Simulation summary

| compound | space group | experiment | method | remark | ΔEf [eV atom⁻¹] |
|---|---|---|---|---|---|
| L12 TmIn3 | - | - | r2SCAN0 | - | -0.52 |
| livingstonite (HgSb4S8) | - | - | BEEF-vdW | - | -0.23 |
| NaAl11O17 | P63/mmc | - | GGA-PBE | - | -2.92 |
| NiSO4 | Cmcm | formation enthalpy = -889.1 kJ/mol (298 K) | GGA-PBE | - | -1.10 |
| zircon-type YAsO4 | I41/amd | - | HSE06 | - | -2.52 |
| rock salt MnO | Fm-3m | formation enthalpy = -385.2 kJ/mol (powder, tabulated thermochemical value) | MS2 | - | -1.52 |
| ferruccite (NaBF4) | Cmcm | formation enthalpy = -1844.7 kJ/mol (298 K) | HSE06 | - | -3.10 |
| delta-NbN | - | NbN (phase not stated): formation enthalpy = -59 kcal/mol (298 K) | r2SCAN+D4 | - | -1.19 |
| Co3O4 | Fd-3m | formation enthalpy = -891 kJ/mol (298 K) | r²SCAN | - | -1.36 |
| Sm2Mn3Sb4S12 | C2/m | - | PBE+U | - | -0.90 |
| orthorhombic GeS2 | Fdd2 | GeS2 (P21/c): formation enthalpy = -125 kJ/mol (at 298 K, by fluorine bomb calorimetry) | revTPSS | it relaxed far from the starting structure | -0.37 |
| orthorhombic Cs2SO4 | - | formation enthalpy = -339.38 kcal/mol (298 K) | MACE-MPA-0 (a learned potential that was trained on PBE), at its own relaxed structure and not DFT's | - | -1.82 |